We ran GGA-PBEsol on a two-dimensional structure of WTe2 (under +2% of biaxial strain in its plane) and found that its lattice parameter a is 3.565 angstrom and its out-of-plane distance between the outermost atoms is 3.560 angstrom.
When ScGaN2 [Imma] is calculated with r²SCAN, the lattice parameter a is 6.237 angstrom, the unit-cell edge length b is 8.729 angstrom and the cell length c is 6.184 angstrom.
When O substituting for C in C [Fmmm] (1 in 48) is calculated with rVV10, the lattice parameter a is 2.473 angstrom, the unit-cell edge length b is 4.276 angstrom, the cell length c is 6.731 angstrom, the average distance from the impurity site to the 3 nearest atoms is 1.491 angstrom and the lattice volume change on a per-atom basis is -0.184 %.
We ran GGA-PBE on NbO2 [I4_1/a, #88] and found that its lattice parameter a is 9.714 angstrom, its cell length c is 6.041 angstrom, its volumetric mass density is 5.821 g/cc, its mean distance to the closest neighbouring atom is 1.958 angstrom and its smallest interatomic separation is 1.932 angstrom. As measured, NbO2 (tetragonal, I41/a) has a density of 5.9 g/cm³ (theoretical density).
When a P-for-Si substitution (site 7 of 8) in GeSi2 [P3m1, #156] (12.5% P) is calculated with GGA-PBEsol, the lattice parameter a is 3.923 angstrom, the cell length c is 18.65 angstrom, the average distance from the impurity site to the 4 nearest atoms is 2.314 angstrom and the lattice volume change on a per-atom basis is -1.362 %.
We ran GGA-PBE on a Hf-for-Ti substitution in ZrTiN2 [R-3m, #166] (12.5% Hf) and found that its lattice parameter a is 3.150 angstrom, its cell length c is 30.79 angstrom, its average distance from the impurity site to the 6 nearest atoms is 2.214 angstrom and its lattice volume change on a per-atom basis is 1.413 %.
When a Si-for-As substitution (next to 4 Ga) in InGaPAs [R3m, #160] (1 in 8) is calculated with r²SCAN, the lattice parameter a is 4.070 angstrom, the cell length c is 40.42 angstrom, the average distance from the impurity site to the 4 nearest atoms is 2.403 angstrom and the lattice volume change on a per-atom basis is -0.413 %.
When CdZn3O4 [P-4m2, #115] is calculated with GGA-PBE, the lattice parameter a is 3.346 angstrom and the cell length c is 9.601 angstrom.
We ran PBE+D3(BJ) on a Cl-for-S substitution in AgGaOS [Pmm2, #25] (25% Cl) and found that its lattice parameter a is 3.290 angstrom, its unit-cell edge length b is 3.618 angstrom, its cell length c is 5.879 angstrom, its average distance from the impurity site to the 4 nearest atoms is 2.582 angstrom and its lattice volume change on a per-atom basis is 1.409 %.
We ran GGA-PBEsol on CdZnO2 [P3m1] and found that its lattice parameter a is 3.370 angstrom, its cell length c is 5.615 angstrom, its volumetric mass density is 6.309 g/cc, its mean distance to the closest neighbouring atom is 2.013 angstrom and its average distance from Cd to its 4 nearest neighbors is 2.161 angstrom.
We ran GGA-PBEsol on InGaPSb [Cm, #8] and found that its lattice parameter a is 14.05 angstrom, its unit-cell edge length b is 4.231 angstrom, its cell length c is 7.328 angstrom, its volumetric mass density is 5.224 g/cc, its mean distance to the closest neighbouring atom is 2.485 angstrom and its conventional unit cell angle β is 100.1 deg.
We ran rev-vdW-DF2 on a Bi-for-Se substitution in MoSeTe [P-6m2, #187] (1 in 8) and found that its lattice parameter a is 3.449 angstrom, its cell length c is 13.37 angstrom, its average distance from the impurity site to the 3 nearest atoms is 2.837 angstrom and its lattice volume change on a per-atom basis is 0.704 %.
When SnSi2Ge3 [Pmn2_1, #31] is calculated with r²SCAN, the lattice parameter a is 4.050 angstrom, the unit-cell edge length b is 12.21 angstrom and the cell length c is 5.708 angstrom.
We ran GGA-PBE on Al substituting for Si in diamond cubic Si [Fd-3m] (1 in 32) and found that its lattice parameter a is 5.483 angstrom, its average distance from the impurity site to the 4 nearest atoms is 2.438 angstrom and its lattice volume change on a per-atom basis is 0.799 %.
We ran r²SCAN on RbO3Br [R3m, #160] and found that its lattice parameter a is 6.204 angstrom, its cell length c is 8.091 angstrom, its volumetric mass density is 3.942 g/cc, its mean distance to the closest neighbouring atom is 1.944 angstrom and its average distance from Br to its 3 nearest neighbors is 1.664 angstrom. Experiment gives RbO3Br (R3m) a = 6.2, c = 8.12 Å (G0_7 type).
When a Mo-for-Hf substitution in HfZrCN [R3m, #160] (1 in 7) is calculated with GGA-PBEsol, the lattice parameter a is 3.229 angstrom, the cell length c is 15.84 angstrom, the average distance from the impurity site to the 6 nearest atoms is 2.271 angstrom and the lattice volume change on a per-atom basis is -1.056 %.
When BaFe2S3 [Cmcm, #63] is calculated with GGA-PBE (remark: doubtful), the lattice parameter a is 8.752 angstrom, the unit-cell edge length b is 10.72 angstrom, the cell length c is 5.166 angstrom, the volumetric mass density is 4.731 g/cc, the mean distance to the closest neighbouring atom is 2.344 angstrom and the smallest interatomic separation is 2.161 angstrom. When BaFe2S3 (Cmcm) is measured, a = 8.795, b = 11.244, c = 5.292 Å (powder XRD at room temperature, on the paper's own axes).
We ran GGA-PBE on Sb substituting for Te in Te [P3121] (1 in 27) (remark: doubtful: the k-mesh, or the interpolation on it, may be too coarse) and found that its lattice parameter a is 4.558 angstrom, its cell length c is 5.841 angstrom, its average distance from the impurity site to the 2 nearest atoms is 2.896 angstrom and its lattice volume change on a per-atom basis is -1.941 %.
We ran GGA-PBEsol on a N-for-O substitution in cubic ReO3 (1 in 24) and found that its lattice parameter a is 3.769 angstrom, its average distance from the impurity site to the 2 nearest atoms is 1.844 angstrom and its lattice volume change on a per-atom basis is 0.131 %.
When TiMoS2Te2 [P3m1, #156] is calculated with r2SCAN+D3(BJ), the lattice parameter a is 3.433 angstrom and the cell length c is 13.03 angstrom.
When SnSi5C6 [Cm, #8] is calculated with GGA-PBEsol, the lattice parameter a is 11.75 angstrom, the unit-cell edge length b is 3.150 angstrom, the cell length c is 7.531 angstrom and the conventional unit cell angle β is 105.6 deg.
When a Br-for-S substitution (next to 2 Hf and 1 Sn) in HfSnS4 [Imma, #74] (1 in 16) is calculated with r²SCAN, the lattice parameter a is 7.343 angstrom, the unit-cell edge length b is 7.345 angstrom, the cell length c is 10.71 angstrom, the average distance from the impurity site to the 3 nearest atoms is 2.884 angstrom and the lattice volume change on a per-atom basis is 2.498 %.
We ran GGA-PBEsol on Ba3SrNb2O9 [P-3m1, #164] and found that its lattice parameter a is 5.928 angstrom, its cell length c is 7.647 angstrom, its volumetric mass density is 5.918 g/cc, its mean distance to the closest neighbouring atom is 2.166 angstrom and its average distance from Nb to its 6 nearest neighbors is 2.015 angstrom.
When HgZnTe2 [R3m, #160] is calculated with GGA-PBEsol, the lattice parameter a is 4.448 angstrom, the cell length c is 21.85 angstrom, the volumetric mass density is 6.937 g/cc, the mean distance to the closest neighbouring atom is 2.681 angstrom and the smallest interatomic separation is 2.627 angstrom.